vdW-DF-cx run on Cd4S2SeTe [Cm], -3% biaxial strain in the (001) plane, other dimensions held finished: theoretical smallest direct gap = 0.368 eV
DFT-LDA run on Ga₂Al₂AsSb₃ [R3m] finished: bulk elastic modulus = 60 GPa
PET-OMat-S (machine-learned potential) run on NaYNi₄Si₂ [P6̄m2] (remark: without LO-TO splitting) finished: highest-frequency Γ mode without LO–TO splitting = 381 cm^-1
r²SCAN+rVV10 run on Mo3Se5S, sheet, +0.75% biaxial strain in its plane (remark: doubtful) finished: CBM depth below vacuum = 4.28 eV
SCAN run on ScTaH₂ [Pmmm] finished: average DOS within approximately ±0.2 eV of the Fermi level = 0.308 states/eV per atom, average v_F = 3.974 10⁵ m/s
GFN1-xTB (tight binding) run on B₆N₅As [P6̄2m] finished: elastic constant C13 = 3.52 GPa, elastic constant C33 = 29.75 GPa, elastic constant C44 = 4.22 GPa
r2SCAN meta-GGA run on Y₂Sc₅N₇ [R3̄m], (0001) in-plane biaxial strain of -0.75% finished: lattice strain perpendicular to the (0001) planes = 0.329 %
vdW-DF-C09 run on Sr₂RuSnO₆ [I4/m], -2.4% strain applied along the [100] axis (remark: not the ground state) finished: theoretical electronic band gap = 0.00 eV
AM05 run on InSe, sheet, -0.5% biaxial strain in its plane finished: theoretical electronic band gap = 1.63 eV
GGA-PBEsol run on Mo₃C₂ [P6₃/mmc], at p = 8 GPa finished: lattice parameter a = 3.029 Å, cell parameter along the c axis = 14.54 Å, ρ_calc = 8.961 g/cc, mean nearest-neighbor separation = 2.076 Å, Mo-site bond distance averaged over the first neighbor shell = 2.115 Å; vs experimental value: Mo3C2 (η (hexagonal), P63/mmc) at ambient pressure: a = 3, c = 14.55 Å (annealed at 2000 C, 40 at.% total C, X-ray diffraction)
GFN1-xTB (tight binding) run on GeSi₁₁ [C2], strained +1.5% in shear between [100] and [010] finished: direction-averaged hole mass m_h (harmonic mean) = 0.302 m_e, strain energy = 0.877 meV per atom, shear stress = 0.843 GPa
GGA-PBE run on ordered Ta₀.₅Nb₀.₅O₂ [Cmmm], at p = 4 GPa finished: average DOS within approximately ±0.2 eV of the Fermi level = 0.472 states/eV per atom
EAM (force field) run on NiCo₉Al₂ [P3̄m1], at p = 2.5 GPa finished: atomic volume = 11.6 A^3/atom
PET-MAD-S 1.6+D3(BJ) (machine-learned potential) run on ordered Ge₁.₅Si₁.₅N₄ [Pm], -3% (001) biaxial strain, out-of-plane dimension fixed finished: strain energy = 35.72 meV per atom, average in-plane stress (tensile positive) = -17.96 GPa
PET-OMAD-S (machine-learned potential) run on PtInGa [F4̄3m] finished: wavenumber of the lowest-lying optical phonon at the Brillouin zone centre (negative if imaginary) = 133.0 cm^-1
MACE-MPA-0 (machine-learned potential) run on NaCl-type LaAs, -3% (001) biaxial strain, out-of-plane dimension fixed finished: strain energy = 30.40 meV per atom, average in-plane stress (tensile positive) = -5.881 GPa
GGA-PBEsol run on Ba₃ZrTi₂O₉ [P4mm], at p = 15 GPa (remark: doubtful) finished: direction-averaged hole mass m_h (harmonic mean) = 1.161 m_e
GGA-PBEsol run on Li₈GeO₆ [R3̄] finished: atomic volume = 8.0 A^3/atom; vs experimental value: Li8GeO6 (P63cm): volume 9.37 Å³/atom (diffraction)
rVV10 run on TiOCl [Pmmn], (001) in-plane biaxial strain of -3% finished: average DOS within approximately ±0.2 eV of the Fermi level = 0.611 states/eV per atom, average in-plane stress (tensile positive) = -5.050 GPa
PET-OMat-S (machine-learned potential) run on Pb₂TiNbO₆ [P4/mmm] finished: elastic constant C44 = 64.26 GPa, Hill-averaged Poisson ratio = 0.311, longitudinal wave velocity of the polycrystalline aggregate = 5.782 km/s, transverse wave speed c_T in a polycrystalline solid = 3.030 km/s, Debye temperature (elastic) = 426.2 K
PBE+U run on Mg2Cr2MnO8 [Pmn21] finished: lattice parameter a = 5.923 Å, lattice constant b = 4.940 Å, cell parameter along the c axis = 9.522 Å
SevenNet-0 (machine-learned potential) run on ordered Sc₀.₅Al₀.₅N [P3m1] (remark: without LO-TO splitting) finished: highest-frequency Γ mode without LO–TO splitting = 683 cm^-1
PET-OMAD-S (machine-learned potential) run on MgGeN2 [P3m1] finished: G_VRH = 65.03 GPa, E_VRH = 168.3 GPa, elastic constant C11 = 235.3 GPa, elastic constant C12 = 109.6 GPa, elastic constant C13 = 57.18 GPa, elastic constant C33 = 307.3 GPa
r2SCAN meta-GGA run on In2GaAlS5O [Cm], -2.4% uniaxial strain along [010] finished: theoretical electronic band gap = 0.96 eV